First-principles data

Calculations on orthorhombic PdAuSn$_8$ in C222, orthorhombic (-1% isotropic strain within the (001) plane) with DFT-PBE (remark: doubtful) yield an E$_{strained}$ − E$_{unstrained}$ of 1.810 meV/atom.
With DFT-r2SCAN, we obtain for vacancy-ordered double perovskite Rb$_2$SnCl$_6$ (+3% strain along [110], no Poisson relaxation) an ε$_∞$ (isotropic average) of 2.677 and a long-wavelength index of refraction (isotropic average) of 1.636. In the lab, unstrained Rb2SnCl6 (Fm-3m) shows a refractive index of 1.665 (powder, at 589 nm, grain immersion in white light).
Calculations on In2GaAsSb2 in Imm2 with DFT-PBEsol yield a G$_{VRH}$ of 24.38 GPa, a Young's modulus E in the Hill approximation of 62.67 GPa, a ν (Hill average) of 0.285, an empirical Vickers hardness estimate of 3.682 GPa, a longitudinal sound speed in the polycrystalline material of 3.793 km/s and a S-wave velocity of the polycrystalline material of 2.080 km/s.
With PET-OMat-S (machine-learned potential), we obtain for trigonal ScCoTeSe in P3m1, trigonal a formation energy from the elements of -0.76 eV/atom.
With GW (G0W0 from PBE), we obtain for rhombohedral CdZn$_3$S$_3$Se in R3m, rhombohedral a calculated E$_g$ of 2.42 eV.
With DFT-PBE, we obtain for tetragonal Sn$_2$HfZrO$_6$ in P4/mmm, tetragonal a density ρ of 6.977 g/cc, an average nearest-neighbor distance of 2.244 Å, a length of lattice vector a of 4.155 Å, a c-axis lattice parameter of 8.314 Å and a mean distance between the tin site and the 12 closest atoms of 2.939 Å.
With DFT-r2SCAN, we obtain for Zr2N2O in P21/m (started as P-1) a volume of 12.8 Å³/atom.
Calculations on Fe5Co2PdNi2 in P4/mmm (-0.75% uniaxial strain along [001]) with DFT-PBE (remark: doubtful) yield an E$_{strained}$ − E$_{unstrained}$ of 0.174 meV/atom.
With AM05, we obtain for hexagonal Ge$_3$Si$_3$N$_8$ in P$\bar{6}$, hexagonal (-2.25% isotropic strain within the (0001) plane) a calculated minimum vertical band gap of 3.421 eV.
Calculations on C54 TiSi$_2$ with DFT (LDA) yield a longest center-to-vertex distance in the Ti coordination polyhedron of 2.732 Å.
Calculations on M'-YTaO4 in P2/c (-0.75% biaxial strain in the (001) plane) with DFT-PBE yield a volume of 12.4 Å³/atom. In experiments on unstrained YTaO4 (P2/c), the volume is 12.22 Å³/atom (diffraction).
With DFT-r2SCAN, we obtain for trigonal Cu$_2$GaInO$_4$ in P$\bar{3}$m1, trigonal an elastic modulus C$_{33}$ of 427.5 GPa and an elastic modulus C$_{44}$ of 24.37 GPa.
Calculations on NaAg4Br5 in C2/m (+0.8% biaxial strain in the (001) plane) with WC yield a m$_e$* of 0.21 m₀.
With DFT-PBE, we obtain for K6MnTe4 in P63mc (spins ferromagnetic) a calculated E$_g$ of 1.41 eV.
With HSE06@PBE, we obtain for GeSi2O6 in C2 (-1.6% uniaxial strain along [001]) a calculated minimum vertical band gap of 6.699 eV.
With DFT-HSE06, we obtain for Ta2S5 in Cmmm (at 3 GPa) a calculated E$_g$ of 0.00 eV.
Calculations on hexagonal WNbS$_4$ in P$\bar{6}$m2, hexagonal with PBE+D3(BJ) yield a formation energy from the elements of -1.04 eV/atom.
With DFT-PBE, we obtain for PbZn3SeSTe2 in Cm, no. 8 (using the CdZn3SeSTe2 cell parameters) an average nearest-neighbor distance of 2.501 Å and a mean distance between the lead site and the 4 closest atoms of 2.900 Å.
Calculations on SiSn in P63mc with WC yield a calculated E$_g$ of 0.32 eV.
With DFT-PBEsol, we obtain for tetragonal CdZn$_4$S$_5$ in I$\bar{4}$m2, tetragonal a m$_e$* of 0.15 m₀.
Calculations on orthorhombic CaTiAsBr in Pmm2, orthorhombic with DFT-PBEsol yield a total magnetic moment per atom of 0.44 μB per atom.
With DFT-PBEsol, we obtain for rhombohedral Zn$_2$HfSnO$_6$ in R3, rhombohedral (pressure: 16 GPa) an ε(0) of 16.8.
With PBE+D3(BJ), we obtain for α-SnO (-2.4% isotropic strain within the (001) plane) an out-of-plane strain ε$_⊥$ for the (001) orientation of 1.479 %.
Calculations on cubic Na$_2$TaNbO$_6$ in Fm$\bar{3}$m, cubic (uniaxial strain ∥ [110]: +2%) with DFT-r2SCAN yield a m$_e$* of 0.44 m₀.